DFT results

AM05 run on fcc aluminum, neutral monovacancy (Va_Al), supercell size: 27 atoms, reference: pure elements (remark: doubtful: it includes the strain energy of another functional's geometry) finished: defect formation enthalpy ΔH_f = 0.88 eV; vs measured: Al (Fm-3m): vacancy formation energy 0.66 eV (by positron annihilation)
r2SCAN0+D4 run on rhombohedral InGa2Al2Sb5 in R3m, (11-20) surface, t_film = 4.4 Å finished: electron affinity = 3.22 eV
r2SCAN+SOC run on monoclinic AgCu7PbN3 in Cm, pair in the middle configuration (remark: doubtful: it includes the strain energy of another functional's geometry) finished: pairwise interaction energy ΔE_int (positive = repulsive) = -1.026 eV
GGA-PBE run on chromatite (calcium chromate) finished: mean high-frequency relative permittivity = 3.553